DFT-PBEsol gives indium-site gallium (6-fold site) in monoclinic In4PdLa (P2_1/m) (1 in 16) a substitution energy E_sub of 0.21 eV.
DFT-HSE06 predicts that the (0 0 1) facet of monazite-type strontium selenate (10.4 Å film) has a VBM depth below vacuum of 8.62 eV.
DFT-PBEsol predicts that a neutral vacancy on the manganese sublattice in tetragonal MnCeSi (P4/nmm) (24-atom cell) has an average displacement of first-nearest-neighbor atoms away from the defect site of -0.049 Å and a maximum host-atom displacement of 0.064 Å.
rev-vdW-DF2 predicts that the (0 1 0) facet of monoclinic Pb5STe4 (C2/m) (6.7 Å film) has a VBM depth below vacuum of 4.36 eV.
DFT-PBEsol gives Y6AsBi4Sb (C2) a cell volume per atom of 28.8 Å³/atom.
DFT-PBEsol gives Sb substituting for P (9-fold site) in MgCo6P4 (P-6m2) (1 in 12) a substitution energy E_sub of 3.29 eV.
HSE06+D3 predicts that a 2D form of monoclinic PtZrSSe3 (Pm) (2 layers) (remark: doubtful) has a conduction band minimum below the vacuum level of 4.58 eV.
Experimentally, NiWO4 (P2/c) has an ordered moment of 2.25 μB (single crystal, for Ni, single-crystal neutron diffraction). DFT-PBEsol gives NiWO4 (P2/c) (remark: not the ground state) a largest atomic spin magnetic moment of 1.528 μB.
DFT-HSE06 gives cubic InAl3Pt4Ta4 (P-43m) a transverse acoustic velocity vT in polycrystalline form of 2.661 km/s and a Debye temperature ΘD from the average sound velocity of 333.6 K.
DFT-PBEsol predicts that tetragonal AlNi12Si3 (P4/mmm) has an incompressibility of 231 GPa.
DFT-PBEsol predicts that a neutral vacancy on the manganese sublattice (site 1 of 4) in cubic Mn13Si3 (Pm-3m) (32-atom cell, Si-rich) (remark: doubtful) has a formation enthalpy of 1.60 eV.
DFT-r2SCAN predicts that tetragonal TaZr2Ge2 (P4/mbm) has a unit cell dimension a of 6.969 Å, a lattice parameter c of 3.781 Å, a calculated density of 9.200 g cm⁻³, a ⟨dNN⟩ of 2.657 Å and a shortest nearest-neighbor distance of 2.569 Å.
DFT-r2SCAN predicts that scandium-site bismuth (next to 3 Se) in orthorhombic Co2Sc7Se2 (Imm2) (1 in 21) has a density of states N(E) averaged over approximately EF ± 0.4 eV of 0.709 states/eV per atom.
r2SCAN+rVV10 predicts that monoclinic Hf5SSe8Te (Cm) has a hole conductivity effective mass (directional harmonic mean) of 0.281 m₀.
DFT-r2SCAN predicts that Mg substituting for Si in FeB-type TiSi (Pnma) (6.25% Mg) has a density of states N(E) averaged over approximately EF ± 0.4 eV of 0.446 states/eV per atom.
HISS predicts that a (100)-oriented film of CuRhSr2O6 (about 10 Å thick, with N for the outermost O) has a largest atomic spin magnetic moment of 1.383 μB.
DFT (LDA) predicts that sulfur-site bromine (site 1 of 2) in a sheet of SnTiZrS6 (1 in 24) has a largest atomic spin magnetic moment of 0.143 μB.
rVV10 gives monoclinic Mo3Ti2S10 (Cm) a lowest q = 0 optical phonon frequency ν_opt (minus sign if imaginary) of 69.94 cm⁻¹.
HSE12s predicts that the (11-20) facet of rhombohedral VWZr2C4 (R3m) (7.9 Å film) has a density of states N(E) averaged over approximately EF ± 0.2 eV of 0.283 states/eV per atom.
r2SCAN+rVV10 gives S substituting for F (site 2 of 3) in K2CrOF5 (Cmcm) (10% S) a net spin magnetisation per cell of 3 μB and a largest atomic spin magnetic moment of 1.031 μB.
OFR2 gives neutral rhodium on the ytterbium site in cubic Laves phase Rh2Yb (24-atom cell, Yb-rich) (remark: doubtful: it includes the strain energy of another functional's geometry) a formation enthalpy of 4.46 eV.
DFT-PBEsol gives oxygen-site hydrogen (site 3 of 4) in orthorhombic VNbO5 (Pnma) (1 in 20) a substitution energy E_sub of 3.92 eV.
r2SCAN+D3(BJ)-ATM gives the (0 1 0) facet of monoclinic BiSrO2Br (P2_1/m) (8.5 Å film) a calculated minimum direct band gap of 3.660 eV.
When bulk Tl2Te3 (C2/c) is measured, the band gap is 0.7 eV (single crystal, conductivity and Hall effect). SG4 predicts that the (0 1 0) facet of monoclinic Tl2Te3 (dithallium tritelluride) (C2/c) (9.7 Å film) has a calculated minimum direct band gap of 0.809 eV.